Formula  Symmetry  Case  Theory  Remark  Result  lab value
Nb2W3C2N3  P-6m2  -2% (0001) biaxial strain  PBEsol  -  DOS within ~0.2 eV of E_F 0.288 states/eV per atom  -
W3Mo5  Cmm2  +1.2% uniaxial strain parallel to [100]  EAM (force field)  -  average volume per atom 15.8 Å^3/atom  -
ScMg2TaO6  Fm-3m  -  PBE  -  enthalpy of formation -2.46 eV/atom  -
CaNi3Ti4O12  Im-3  -  PBE+U  -  net spin moment 0.30 μB/atom  -
vacancy-ordered double perovskite Cs2TeCl6  Fm-3m  +2% biaxial strain in the (001) plane  PBEsol  without LO-TO splitting  highest phonon wavenumber at q = 0 (without LO–TO splitting) 277 1/cm  unstrained Cs2TeCl6 (Fm-3m): highest zone-centre phonon 286 cm⁻¹ (powder, Raman)
Hf3GeSi2N8  Pm  -  PBEsol  -  theoretical band gap 1.96 eV  -
CuPt-type InGaAs2  -  -  r2SCAN  -  average volume per atom 25.6 Å^3/atom  -
BaSrTi2O6  Amm2  -1.5% uniaxial strain parallel to [010]  rigid-ion Morse (force field)  doubtful  strain energy per atom 1.367 meV/atom; σ (uniaxial, tension positive) -2.338 GPa  -
TaMo3S5Se3  Pm  +0.75% uniaxial strain parallel to [001]  GFN1-xTB (tight binding)  -  theoretical band gap 0.00 eV  -
potarite (PdHg)  -  -  r2SCAN  -  elastic Debye temperature θ_D 194.7 K  -
Mo4S7Se  Cm  uniaxial [010] strain of +1.5%, laterally clamped  PBE+D3(BJ)  -  strain energy per atom 2.418 meV/atom; σ (uniaxial, tension positive) 3.172 GPa  -
LuYO3  P63/mmc  -  r2SCAN  -  effective mass of electrons 0.41 m_0  -
MnGe4Se2Te3  I4mm  uniaxial [001] strain of +2%, laterally clamped  PBE  -  σ (uniaxial, tension positive) 1.167 GPa  -
HfZr3O8  R-3m  at a pressure of 5 GPa  PBE  -  average volume per atom 10.9 Å^3/atom  -
LiInHf2O6  Pmm2  -  PW91  -  effective mass of electrons 0.59 m_0  -
GeSb2Te4  -  free-standing 2D crystal  WC  -  IP 4.84 eV  -
Al3P2As  P3m1  -  r2SCAN  -  enthalpy of formation -0.70 eV/atom  -
HfZrO4  P2_1/c  -  PBE  -  energy relative to the P4/mmm phase -40.55 meV/atom  -
Bi3SbTe6  -  free-standing 2D crystal, -1.2% uniaxial strain along the shortest lattice vector  PBE  -  electron affinity χ 4.40 eV  -
In2Ga2SbP3  Cmm2  +5.4% [100]/[010] shear strain  PBE  -  strain energy per atom 5.213 meV/atom; shear stress 1.205 GPa  -
spinel CuCr2Se4  -  -0.8% uniaxial strain parallel to [001]  PBE  -  net spin moment 0.74 μB/atom  unstrained CuCr2Se4 (spinel, Fd-3m): saturation moment per atom 0.706 μB (4 K)
LiScFe2O4  P4/mmm  -  PBE  -  average volume per atom 10.2 Å^3/atom  -
WMo3C4  P6_3/mmc  -2.4% (0001) biaxial strain  PET-OMAD-S (machine-learned potential)  -  average volume per atom 9.9 Å^3/atom  -
NiSi  Pmmn  -1.2% uniaxial strain parallel to [010]  MACE-MPA-0 (machine-learned potential)  doubtful: it relaxed to a cell whose proportions differ from the given one's by over 8%  minimum optical phonon frequency ω_min at the Γ point (imaginary modes negative) 155.3 1/cm  -